Calculated properties

Task: estimate the OFR2 result for P2Se in P-3m1.
Answer: DOS near EF (about ±0.2 eV) 0.079 states/eV per atom

Q: What does HSE06 hybrid DFT give for monoclinic AlZnCuSe3 in Cm?
A: The calculated bandgap energy is 1.13 eV.

Q: What does GGA-PBEsol give for monoclinic In4AuPd2 in C2/m?
A: The incompressibility is 92 GPa.

Task: estimate the r2SCAN meta-GGA result for tetragonal Ga3LiCa in I-4m2.
Answer: calculated bandgap energy 0.00 eV

Q: What does r2SCAN meta-GGA give for MoWO6 in P4mm (remark: doubtful)?
A: The hole eff. mass (directional harmonic avg.) is 1.599 m0.

Q: What does MACE-MPA-0 (machine-learned potential) give for orthorhombic MnZn3O4 in Pmmm?
A: The Voigt–Reuss–Hill shear modulus is 55.13 GPa, the E_Hill is 149.0 GPa, the maximum zone-centre vibrational frequency of the computational cell is 507.5 cm^-1, the Poisson's ratio νH in the Hill approximation is 0.351, the isotropic aggregate VP is 6.245 km/s and the polycrystalline shear wave velocity is 2.988 km/s.

Q: What does r2SCAN+rVV10 give for tetragonal BiAgTe2 in P4/mmm?
A: The DOS near EF (about ±0.4 eV) is 0.431 states/eV per atom and the total-energy difference E − E_R3m is -77.36 meV/atom.

Task: estimate the r2SCAN meta-GGA result for orthorhombic Cd3Mg in Pmmn.
Answer: optical reflectance for 589 nm light 85.28 %, k (589 nm) 5.988, refractive index at 193 nm 0.108 and k (193 nm) 1.563

Q: What does r2SCAN+D3(BJ) give for AuCl3 in P21/c?
A: The longest Cl–X distance (X = first-shell neighbor) is 2.355 Å.

Task: estimate the GGA-PBEsol result for tetragonal Zn4Lu in I4/mmm.
Answer: DOS near EF (about ±0.2 eV) 0.256 states/eV per atom, Voigt–Reuss–Hill shear modulus 32.38 GPa, E_Hill 86.17 GPa, Poisson's ratio νH in the Hill approximation 0.330, isotropic aggregate VP 3.786 km/s and polycrystalline shear wave velocity 1.905 km/s

Task: estimate the r2SCAN meta-GGA result for Nb2PdTe4 in C2/m.
Answer: V/N 24.1 Å3/atom

Q: What does HSE06 hybrid DFT give for CuAl2-type Ta2Ni in I4/mcm?
A: The calculated bandgap energy is 0.00 eV.
As measured, it has a band gap of 0 eV (C16, a metal, no gap).

Q: What does HSE06 hybrid DFT give for orthorhombic Y4S3O4 in Amm2 (at a pressure of 1.5 GPa)?
A: The calculated Eg^dir is 3.247 eV.

Task: estimate the r2SCAN meta-GGA result for V3Mn3Ge2 in Pmm2.
Answer: theoretical density 7.971 g cm⁻³, mean distance to the closest neighbouring atom 2.336 Å, cell parameter a 4.563 Å, unit cell dimension b 4.609 Å, unit-cell parameter c 4.585 Å and mean bond length between the Mn site and its 14 nearest neighbours 2.662 Å

Q: What does MACE-MPA-0+D3(BJ) (machine-learned potential) give for tetragonal MgGeO3 in P4mm?
A: The V/N is 11.2 Å3/atom.
As measured, MgGeO3 (C2/c) has a volume of 10.88 Å³/atom (293 K, diffraction).

Q: What does HSE06 hybrid DFT give for SrSiOSe2 in P212121 (on the lattice of SrGeOSe2)?
A: The calculated Eg^dir is 4.276 eV.